Compound & Space group & Method & K0 [GPa] & measured \\
\hline
iridium triarsenide & Im3̄, no. 204 & PBEsol, Reuss's bound at 300 K, on the crystal relaxed again in that & 140 & bulk modulus 150 GPa (skutterudite) \\
Pt & Fm-3m & MS2 & 297 & bulk modulus 278.3 GPa (300 K) \\
MnSiO3 & P21/c & revPBE & 113 & bulk modulus 102 GPa (clinopyroxene P21/c) \\
fcc iridium & - & PET-MAD, Reuss's bound at 300 K, on a structure that the potential relaxed and DFT didn't & 271 & bulk modulus 355 GPa \\
sodium bromate & P2₁3, no. 198 & rev-vdW-DF2 & 31 & bulk modulus 29.71 GPa (cubic, single crystal, 300 K, Hill average of single-crystal constants, adiabatic, ultrasonic pulse) \\
ZrB12 & Fm-3m & revPBE+D3 & 245 & bulk modulus 234 GPa (from elastic constants measured at low temperature) \\
bismuth copper oxyselenide & P4/nmm, no. 129 & rVV10 & 75 & bulk modulus 83 GPa (powder, synchrotron XRD in diamond anvil cell) \\
cubic Laves phase LaAl2 & Fd-3m & r2SCANh & 72 & bulk modulus 69 GPa \\
calcite-type magnesium carbonate & - & rev-vdW-DF2 & 110 & bulk modulus 113.8 GPa (calcite-type rhombohedral, acoustic measurement) \\
C49 zirconium disilicide & - & PBE+D3 & 137 & - \\
rutile titania & - & PBE & 208 & bulk modulus 215.5 GPa (rutile, adiabatic, ultrasonic) \\
rock-salt PbTe & Fm-3m & r2SCAN & 42 & bulk modulus 39.76 GPa (NaCl-type, 298 K, adiabatic) \\
CaTi2O4-type magnesium chromite & - & revPBE+D3 & 191 & bulk modulus 185.4 GPa (with its pressure derivative fixed at 4, by x-ray diffraction under pressure) \\
cubic hafnium(IV) nitride & - & RPBE & 175 & bulk modulus 227 GPa (powder, compression measurements) \\
AlB2-type vanadium diboride & - & AM05 & 304 & bulk modulus 322 GPa \\
cesium tetrachlorocuprate(II) & Pnma, no. 62 & PBE+D3 & 13 & bulk modulus 15 GPa \\